Computed values

Experimentally, RuB2 (Pmmn) has a = 2.865 Å (neutron powder diffraction, on the paper's own axes) and a density of 7.567 g/cm³ (X-ray). Calculations on orthorhombic ruthenium diboride with DFT-r2SCAN yield a lattice constant a of 2.870 Å, a lattice constant b of 4.646 Å, a lattice constant c of 4.040 Å, a density of 7.563 g/cm³, a mean distance to the nearest neighbour of 1.932 Å and a shortest distance between two atoms of 1.820 Å.
Calculations on Rh₂Cu₅ (001) (space group C2/c, monoclinic) (10.0 Å slab) with DFT-r2SCAN yield a mean distance to the nearest neighbour of 2.505 Å, a distance between the film's outermost nuclei of 9.306 Å and a shortest distance between two atoms of 2.455 Å.
With DFT-r2SCAN, we obtain for Ti3Te5 (space group P-1) a density of states within about 0.4 eV of the Fermi level of 0.676 states/eV per atom.
With rVV10, we obtain for an ultrathin sheet of TiSTe (space group P2/m, monoclinic) (layer count 1) a density of states within about 0.2 eV of the Fermi level of 0.317 states/eV per atom.
With DFT-PBEsol, we obtain for a neutral W vacancy (site 3 of 3) in NbW₃Mo₂C₃ (space group P3m1, trigonal) (36 atoms per supercell, pure elements as reference) a formation energy of 2.65 eV.
With DFT-HSE06, we obtain for Mo₃GeSi₅ (010) (space group Imm2, orthorhombic) (9.6 Å slab) a work function of 4.71 eV.
Calculations on WRh3 (space group Pmmn) with DFT-HSE06 yield a theoretical band gap of 0.00 eV.
With PET-OMat-S (machine-learned potential), we obtain for substitutional Lu on the Sc site in Sc₃O (space group R-3c, rhombohedral) (site fraction 1/24) a substitution energy of 0.14 eV.
Calculations on a neutral Na interstitial in Cs2NaVI6 (space group P-3m1) (30-atom cell) with DFT-r2SCAN (remark: doubtful: the cells may be in different spin or electronic states, so their differences needn't come from the stated change) yield a density of states within about 0.4 eV of the Fermi level of 0.172 states/eV per atom.
With HSEsol, we obtain for HfZrVS₆ (space group Cm, monoclinic) a magnetic moment of 0.11 μB/atom.
Calculations on substitutional vanadium on the Sn site in Ca₂SnO₄ (calcium orthostannate) (space group Imma, orthorhombic) (site fraction 1/4) with PBEsol+SOC yield a net spin moment of the cell of 0.999 μB, a largest spin moment on one atom of 0.954 μB and a largest orbital moment on one atom, in size of 0.016 μB.
Calculations on Ba2AuCu (space group Fm-3m) with PET-OMAD-S (machine-learned potential) yield a lowest optical phonon at the zone centre (negative if imaginary) of 54.71 cm⁻¹.
Calculations on Fe4Co3 (space group I4/mmm) with DFT-r2SCAN yield a magnetic moment of 2.44 μB/atom.
With DFT-r2SCAN, we obtain for Li₈Be₄SnGe₃ (space group P-43m, cubic) a theoretical band gap of 0.34 eV.
When bulk GdPdBi (F-43m) is measured, the band gap is 0.07 eV (polycrystal, thermal activation of resistivity above room temperature). With PBEsol+U, we obtain for half-Heusler GdPdBi (110) (11.8 Å slab) a theoretical band gap of 0.00 eV.
With v2-sregTM, we obtain for MgLa₂O₄ (110) (space group Cmce, orthorhombic) (5.0 Å slab) an ionization potential of 4.45 eV.
Calculations on NiAg₈ (110) (space group I4/mmm, tetragonal) (18.0 Å slab) with DFT (LDA) (remark: doubtful: it includes the strain energy of another functional's geometry) yield a surface energy of 1.38 J/m2.
With DFT-HSE06, we obtain for Nb₂W₅C₇ (space group P-6m2, hexagonal) a density of states within about 0.4 eV of the Fermi level of 0.263 states/eV per atom.
Calculations on Al substituting for Cd (site 1 of 5) in Cd5ZnSe6 (space group P1) (1 in 10) with DFT-r2SCAN yield a substitution energy of 0.67 eV.
With SevenNet-l3i5 (machine-learned potential), we obtain for Pd₂In₂Ga (space group Cm, monoclinic) an energy of mixing from Pd2In3 and Pd2Ga3 in the P-3m1 structure of 27.57 meV/atom.
Calculations on KAgO₂ (space group Cmcm, orthorhombic) with DFT-HSE06 yield a theoretical band gap of 2.63 eV.
Calculations on substitutional Mo on the vanadium site in BaV₂P₂ (space group I4/mmm, tetragonal) (site fraction 1/10) with AM05 yield a density of states within about 0.4 eV of the Fermi level of 0.662 states/eV per atom.
With DFT-r2SCAN, we obtain for substitutional Au on the Zn site (next to 6 Cu, 2 Pd and 4 Zn) in PdCu₅Zn₆ (space group C2/m, monoclinic) (site fraction 1/18) a density of states within about 0.4 eV of the Fermi level of 0.255 states/eV per atom.
Calculations on Ti₄Co₃Pd (space group R-3m, rhombohedral) with EAM (force field) (remark: without LO-TO splitting) yield a highest zone-center phonon of 261 cm-1.